1. In$_6$Cu$_6$Ca [Immm, orthorhombic]: DFT (r2SCAN) net magnetization 0.00 μ_B/atom
2. Sc$_3$YO$_6$ [P2$_1$/m, monoclinic]: a search for surface states (r2SCAN) calculated extent of unoccupied surface states into the band gap 0.04 eV, calculated intrusion of filled surface bands into the bulk gap 0.34 eV, calculated energy range of the band gap covered by surface states 0.38 eV
3. ZrGe$_2$O$_6$(101) slab [P4$_2$/mnm, tetragonal]: r2SCAN+rVV10 ionization energy (IE) calculated with a semilocal XC functional 7.79 eV, χ (semilocal DFT) 4.56 eV
4. Sn$_6$PtBa$_2$ [P$\bar{3}$m1, trigonal]: r2SCAN+rVV10 incompressibility 38 GPa
5. ZnIr$_4$Sc$_3$(103) slab [P4/mmm, tetragonal]: DFT (LDA) surface energy σ 2.34 J/m^2
6. BiSmS$_3$ [P2$_1$/m, monoclinic]: r2SCAN+rVV10 atomic volume 23.5 Å³ per atom
7. NiCu2Zn [P4/mmm]: DFT (r2SCAN) mean formation energy of a set of vacancies 1.23 eV
8. Cu13Ge2 [P-1]: DFT-PBEsol shear modulus of elasticity 47 GPa, Young's modulus 127 GPa
9. GaScO$_3$ [P6$_3$cm, hexagonal]: r2SCAN+rVV10 m*$_{DOS}$,e 0.45 mₑ, valence-band DOS effective mass 8.55 mₑ, minimum CB to CB+1 separation ΔE$_{min}$ around the CBM 0.88 eV, lightest principal electron mass 0.43 mₑ, electron effective mass in the heaviest direction 0.51 mₑ, absolute CBM offset between spin channels 0.00 eV
10. Cu$_3$TlS$_2$(001) slab [C2/m, monoclinic]: r2SCAN+rVV10 surface energy σ 0.35 J/m^2
11. In$_2$MgN$_2$ [R$\bar{3}$m, rhombohedral]: the study of doping limits (r2SCAN, against HSE06's band edges) n-type dopability limit below the conduction-band minimum (CBM) -0.56 eV, p-type doping limit above the VBM 0.37 eV, lower of the n-type and p-type doping limits -0.56 eV
12. InWTi$_2$ [P4/mmm, tetragonal]: DFT (r2SCAN) theoretical density 9.41 g cm⁻³, decomposition energy ΔE$_d$ (compound minus competing phases) -32 meV/atom, cohesive energy (E$_{coh}$) 5.15 eV per atom, N(E$_F$) 0.60 per eV per atom
13. Mg$_6$YCa [P4/mmm, tetragonal]: DFT (r2SCAN) shear modulus of elasticity 25 GPa, Young's modulus 62 GPa
14. Cd$_4$GeS$_6$ (cadmium thiogermanate) [Cc, monoclinic]: HSEsol atomic volume 23.1 Å³ per atom [experimental value: volume = 23.06 Å³/atom (293 K, diffraction)]
15. Pt$_{12}$Sc [R$\bar{3}$, rhombohedral], non-spin-polarized: DFT (r2SCAN) atomic volume 15.5 Å³ per atom
16. Cd$_2$TeS [Pna2$_1$, orthorhombic]: r2SCAN+rVV10 E$_f$ -0.64 eV per atom